Calculated properties

With r2SCAN, we obtain for LiO3Sb in #12 a volume per atom of 11.6 Å³ per atom. As measured, LiO3Sb (Pnna) has a volume of 10.78 Å³/atom (diffraction).
With r2SCAN, we obtain for the GeNiPr(0 0 1) surface in #129 (no spin) an E_vac − EF of 2.18 eV.
With rev-vdW-DF2, we obtain for the Ca4I4Pb(1 0 -1) surface in #12 a specific surface energy of 0.23 J m-2.
Calculations on CH2O2 in #33 with r2SCAN yield a mass per unit volume of 1.56 g/cc, an energy above the convex hull of competing phases of 123 meV atom⁻¹ and a cohesion energy of 4.51 eV/atom.
With r2SCAN, we obtain for BaSm2MgO5 in P4/mbm a B0 of 128 GPa.
Calculations on the Al12Mo(1 1 1) surface in #204 with r2SCAN yield an E_vac − EF of 4.33 eV.
Calculations on the O4PSc(1 1 0) surface in #63 (another cut) with r2SCAN yield a specific surface energy of 1.73 J m-2.
With r2SCAN, against HSE06's band edges, we obtain for antimony on the tellurium site in chalcopyrite AlLiTe2 a donor ionization energy ΔED from the conduction band edge of 2.52 eV, a dopant's acceptor transition level relative to the VBM of 1.31 eV and a depth ΔE of the deepest defect level from the closer of Ec and Ev of 1.31 eV.